Simulation summary

crystal & symmetry & theory & remark & result & experiment \\
\hline
RaCu$_{2}$O$_{4}$ & Cmmm & r²SCAN & - & formation energy -1.36 eV/atom & - \\
Sc$_{2}$RuBe$_{2}$ & P4/mbm & LDA & - & magnetic moment 0.00 μ_B/atom & - \\
Ag$_{3}$Al$_{2}$Te$_{4}$I & I$\bar{4}$m2 & HSE06 with spin-orbit coupling & - & HSE06+SOC band gap 1.29 eV; VBM spin splitting (HSE06) 1 meV; Rashba spin-orbit coupling parameter at the top of the valence band in HSE06 0.13 eV Å; CBM spin splitting (HSE06) 1 meV; HSE06 Rashba coefficient α$_{R}$ at the CBM 0.16 eV Å; proportion of conduction band edge spin polarization along one axis, HSE06 hybrid functional 50 % & - \\
TiVNi & Cmcm & r²SCAN & - & elastic shear modulus 57 GPa; Young's modulus of elasticity 152 GPa & - \\
lead monoxide & Pmn2$_{1}$ & HSE06 & - & calculated bandgap energy 2.58 eV & PbO (P4/nmm): band gap = 1.94 eV (an indirect gap, at 300 K, by optical absorption, on a single crystal) \\
Na$_{2}$CuBe$_{3}$P$_{3}$ & P6$_{3}$/mmc & r2SCAN+rVV10 & - & D$_{calc}$ 2.79 g/cm^3; cohesive energy (E$_{coh}$) 3.58 eV/atom & - \\
La$_{3}$PrFe$_{4}$O$_{12}$ & Pm & r2SCAN+U & - & atomic volume 12.2 Å³ per atom & - \\
PrFe$_{2}$B$_{6}$ & Cmmm & PBE & 4f levels left out & calculated bandgap energy 0.00 eV & - \\
TlFeO3 & Pnma & r2SCAN+U & - & magnetic moment 0.00 μ_B/atom & - \\
Ca₂MnWO₆ & P2₁/c, no. 14 & r²SCAN & - & calculated direct band gap 1.48 eV & - \\
V$_{2}$NiP & I$\bar{4}$ & PBE & - & magnetic moment 0.00 μ_B/atom & - \\
Cu$_{3}$OCl$_{4}$ & P2/c & rev-vdW-DF2 & - & formation energy -0.61 eV/atom & - \\
Cs2CuAlCl6 & I-42m & HSE06 & - & calculated direct band gap 4.61 eV & - \\
caesium chromate & C2/m & r²SCAN & - & magnetic moment 0.00 μ_B/atom & - \\
Bi$_{2}$O$_{2}$IBr & P4mm & r2SCAN+rVV10 & - & atomic volume 22.7 Å³ per atom & - \\
Gd2NiSi2 & C2/m & r²SCAN & the magnetic order is undecided & magnetic moment 3.00 μ_B/atom & - \\